Simulation summary

Formula, Symmetry, System, Method, Remark, Result, lab value
HfSiC2, "R3m, rhombohedral", "indium at the silicon position, with 14.3% indium", PBE, -, unit-cell edge length a 3.359 Å; c 16.78 Å; ⟨d⟩ from the doped site to its 4 NNs 2.317 Å; relative change in mean atomic volume 2.884 %, -
Ni8Ag2Cu2Sn3Sb, "I4/mmm, tetragonal", -, PBEsol, -, electronic DOS in a window of about ±0.4 eV centered on the Fermi energy 0.542 states/eV per atom; mixing enthalpy with respect to P4/mmm Ni4AgCuSn2 and P4/mmm Ni4AgCuSb2 -9.104 meV per atom, -
tetragonal AgInSe2(110) surface, -, 4.4 Å slab, PBE, -, EA 4.04 eV, -
omega-phase Ti, -, "substitutional hafnium atom (11-fold site), with 5.56% hafnium", PBEsol, -, electronic DOS in a window of about ±0.4 eV centered on the Fermi energy 1.137 states/eV per atom, -
Sn3PtSe8, "P-3m1, trigonal", "neutral platinum on the tin site (site 2 of 2), periodic cell with 36 atoms", rev-vdW-DF2, doubtful, total spin magnetic moment of the cell 0.249 μB; largest local spin magnetic moment μ_spin 0.020 μB, -
NiTi2, -, "(111) slab, roughly 10 angstroms thick", PBE, -, unit-cell edge length a 4.132 Å; nearest-neighbor distance averaged over all atoms 2.510 Å; geometric thickness (center to center of the outermost atoms) 8.282 Å, -
211 MAX phase Nb2AlC, -, "indium at the aluminum position, 1-in-8 replacement", PBEsol, -, electronic DOS in a window of about ±0.4 eV centered on the Fermi energy 0.367 states/eV per atom, -
MnC2O6, "P2_1/c, monoclinic", -, PBE+D3(BJ), -, mean interlayer spacing ⟨d⟩ 4.795 Å, -
TaVO5, "P2_1/m, monoclinic", "2D sheet, 1 ML", PBE+D3(BJ), -, nearest-neighbor distance averaged over all atoms 1.794 Å; geometric thickness (center to center of the outermost atoms) 7.258 Å; unit-cell edge length a 3.748 Å; unit-cell parameter b 6.444 Å, -
SnSi3Ge4, "P-43m, cubic", -, r2SCAN+SOC, doubtful: it includes the strain energy of another functional's geometry, mixing enthalpy with respect to F-43m SiGe and F-43m SnGe 41.63 meV per atom, -
NiAg2Cu3(100) surface, "C2/m, monoclinic", 4.0 Å slab, PBEsol, -, electronic DOS in a window of about ±0.2 eV centered on the Fermi energy 0.490 states/eV per atom, -
Ba-122 (BaFe2As2), -, "(100) facet, 9.8 Å slab", PBEsol, doubtful, workfunction 3.83 eV, "BaFe2As2 (122-type iron arsenide, I4/mmm): work function = 1.8 eV ((001) face, photoemission spectroscopy)"
AgCrTe2, P-3m1, "(11-20) surface, 8.3 Å film", HSE06, -, net spin moment 0.75 μB per atom, -
Hf2NbN3(001) surface, "Cmcm, orthorhombic", 4.5 Å slab, r2SCAN+rVV10, doubtful: it includes the strain energy of another functional's geometry, E_surf 1.68 J m-2, -
MnNiCl2I2, "Cm, monoclinic", "2D sheet, number of layers: 2", rev-vdW-DF2, -, net spin moment 1.15 μB per atom, -
FeNiSn2, "P6/mmm, hexagonal", -, MACE-MPA-0 (machine-learned potential), -, volume per atom 17.7 Å^3/atom, -